Calculated properties

compound & space group & system & functional & remark & result & experimental value \\
\hline
W$_{2}$BiErO$_{9}$ & Pnma & at the r2SCAN geometry & HISS & 4f levels left out & calculated energy band gap 4.79 eV & - \\
NiWO4 & P2/c & - & LDA & in its own antiferromagnetic order & net magnetic moment μ 0.00 μB per atom & - \\
BaFeF4 & Cmc21 & - & r2SCAN0 & - & calculated energy band gap 5.03 eV & - \\
cubic V$_{4}$GaS$_{8}$ & - & - & BEEF-vdW & - & calculated energy band gap 0.00 eV & band gap 0.2 eV (single crystal, 300 K, extrapolation of the optical conductivity edge) \\